Computed values

Task: estimate the GGA-PBEsol result for cubic PtMg2Li (space group Fm-3m) ((001) biaxial strain, ε = -1%).
Answer: density of electronic states g(E) within roughly 0.2 eV on either side of the Fermi level 0.363 states/eV per atom, mean magnitude of the group velocity on the Fermi surface 8.151 10⁵ m/s, strain energy E_s 0.700 meV atom⁻¹ and ⟨σ_∥⟩ (tension positive) -0.709 GPa

Task: estimate the PBEsol+U result for γ-CuI (space group F-43m).
Answer: average volume per atom 27.0 Å^3/atom
In the lab, CuI (F-43m) shows a volume of 29.08 Å³/atom (diffraction).

Task: estimate the PET-OMat-S (machine-learned potential) result for monoclinic Cu3Ni2 (space group C2/m) ((001) biaxial strain, ε = +1.2%).
Answer: average volume per atom 11.4 Å^3/atom

Task: estimate the PET-OMAD-S (machine-learned potential) result for ZrGeSi2O8 (space group Pm) (remark: without LO-TO splitting).
Answer: ω_max(Γ) 878 cm⁻¹

Task: estimate the r²SCAN result for tetragonal InAgLa2Sb4 (space group P-4m2) (pressurized to 6 GPa).
Answer: cell length a 4.350 Å, unit-cell parameter c 10.85 Å, density ρ 7.992 g/cc, mean distance to the closest neighbouring atom 3.069 Å, shortest bond length from In to its first coordination sphere 2.995 Å and longest In–neighbour distance in the first coordination sphere 3.076 Å

Task: estimate the PBE+U result for tetragonal RhNiNaF6 (space group P42nm).
Answer: average volume per atom 12.6 Å^3/atom

Q: What does GFN1-xTB (tight binding) give for rock-salt VC?
A: The isotropic shear modulus μ (Hill approximation) is 115.4 GPa, the Young's modulus E in the Hill approximation is 293.6 GPa, the C11 is 410.6 GPa, the C12 is 116.6 GPa, the C44 is 98.14 GPa and the Voigt-Reuss-Hill Poisson ratio ν_VRH is 0.272.
In experiments on it, the shear modulus is 159 GPa, the Young's modulus is 422 GPa and the Poisson's ratio is 0.22 (cubic).

Q: What does SevenNet-l3i5 (machine-learned potential) give for BaSc2NbO6 (space group R32)?
A: The average volume per atom is 13.8 Å^3/atom.

Task: estimate the GGA-PBEsol result for hexagonal FeMnIn2O6 (space group P-6m2) ((0001) biaxial strain, ε = +3%).
Answer: (0001) out-of-plane strain -3.141 %

Task: estimate the PET-OMat-S (machine-learned potential) result for trigonal ordered Hg0.5Zn0.5S (space group P3m1).
Answer: C44 22.49 GPa

Task: estimate the GGA-PBEsol result for Mg2CdZn3O6 (space group R3) (+1.2% uniaxial strain along [0001]).
Answer: cell length a 5.714 Å, unit-cell parameter c 15.90 Å, density ρ 5.022 g/cc, mean distance to the closest neighbouring atom 1.985 Å, shortest bond length from Cd to its first coordination sphere 2.159 Å and longest Cd–neighbour distance in the first coordination sphere 2.196 Å

Q: What does GLLB-SC give for orthorhombic GaAgSeS (space group I212121)?
A: The m_e* is 0.14 m0.

Q: What does rev-vdW-DF2 give for rhombohedral BiSbTe3 (space group R3m) (remark: doubtful: the gap is so narrow that the bands may be crossed or inverted)?
A: The computed direct gap E_g,dir is 0.070 eV.

Task: estimate the GGA-PBEsol result for a 2D form of Sn3SSe5 (under an in-plane biaxial strain of +2%) (remark: doubtful).
Answer: m_e* 0.33 m0

Q: What does GGA-PBEsol give for cubic AuIr (space group Pm-3m)?
A: The average volume per atom is 15.7 Å^3/atom.

Task: estimate the B3LYP result for trigonal AlCuTe2 (space group P3m1) (pressurized to 6 GPa).
Answer: computed direct gap E_g,dir 0.801 eV
Experiment gives AlCuTe2 (I-42d) at ambient pressure a band gap of 2.06 eV.

Q: What does GGA-PBE give for tetragonal AlIn2Sc2N5 (space group I4mm) (+0.8% axial strain in the [001] direction) (remark: doubtful: the gap is so narrow that the bands may be inverted)?
A: The m_e* is 0.28 m0.

Task: estimate the r2SCANh result for orthorhombic TaBiPb2O6 (space group Pmm2).
Answer: computed bandgap 2.21 eV

Q: What does r²SCAN give for Li2PbSi (space group P63/mmc)?
A: The formation energy from the elements is 0.09 eV per atom.

Q: What does rigid-ion Morse (force field) give for orthorhombic TiSrO3 (space group Amm2) (uniaxial ε_[100] = +1.6%, ε_⊥ = 0) (remark: doubtful)?
A: The strain energy E_s is 2.346 meV atom⁻¹ and the uniaxial stress σ (positive in tension) is 3.772 GPa.

Q: What does GGA-PBEsol give for Y2NiAlO6 (space group R-3) (+2% biaxial strain in the (0001) plane)?
A: The density of electronic states g(E) within roughly 0.2 eV on either side of the Fermi level is 0.343 states/eV per atom, the spin polarization near the Fermi level is 100 %, the largest on-site spin moment is 0.752 Bohr magnetons, the strain energy E_s is 9.975 meV atom⁻¹ and the ⟨σ_∥⟩ (tension positive) is 7.958 GPa.

Q: What does WC give for Pb2CGe (space group P-4m2)?
A: The density of electronic states g(E) within roughly 0.2 eV on either side of the Fermi level is 0.235 states/eV per atom.

Q: What does r²SCAN give for orthorhombic NbAlO4 (space group Pbcn) ((001) biaxial strain, ε = -1.2%)?
A: The strain energy E_s is 3.961 meV atom⁻¹ and the ⟨σ_∥⟩ (tension positive) is -5.347 GPa.

Q: What does MACE-MPA-0 (machine-learned potential) give for tetragonal ZrSrO3 (space group P4/mbm)?
A: The θ_D from elastic constants is 554.5 K.

Q: What does SCAN give for cubic ordered NaBr0.75Cl0.25 (space group Pm-3m) ((001) biaxial strain, ε = +1%)?
A: The computed bandgap is 5.17 eV.

Task: estimate the GGA-PBEsol result for TiSO5 (space group Pnma) (-0.8% biaxial strain in the (001) plane).
Answer: strain energy E_s 1.220 meV atom⁻¹ and ⟨σ_∥⟩ (tension positive) -1.490 GPa

Q: What does r2SCAN+rVV10 give for zinc-blende InP (space group F-43m)?
A: The average volume per atom is 25.5 Å^3/atom.
Measurements on it find a volume of 25.03 Å³/atom (diffraction).

Task: estimate the GGA-PBEsol result for orthorhombic CoZrSi4 (space group Amm2) (at the lattice parameters of ZrPtSi4).
Answer: density of electronic states g(E) within roughly 0.2 eV on either side of the Fermi level 0.616 states/eV per atom

Task: estimate the GGA-PBE result for orthorhombic Ti2CaO4 (space group Cmcm).
Answer: longest Ti–neighbour distance in the first coordination sphere 2.125 Å

Task: estimate the SevenNet-l3i5 (machine-learned potential) result for cubic PbRbI3 (space group Pm-3m) (remark: without LO-TO splitting).
Answer: ω_max(Γ) 69 cm⁻¹

Task: estimate the SCAN result for orthorhombic PtFe7 (space group Cmmm).
Answer: density of electronic states g(E) within roughly 0.2 eV on either side of the Fermi level 0.727 states/eV per atom, spin polarization near the Fermi level -59.65 % and largest on-site spin moment 2.917 Bohr magnetons

Task: estimate the PET-OMat-S (machine-learned potential) result for tetragonal ordered Hf0.25Zr0.75O2 (space group P-4m2).
Answer: average volume per atom 11.5 Å^3/atom